First-principles data

| Formula | Symmetry | Method | V/N [A^3/atom] | experiment |
|---|---|---|---|---|
| CaAl2O4 | P21/m | r2SCAN+rVV10 | 10.3 | CaAl2O4 (P21/c): volume 12.76 Å³/atom (diffraction) |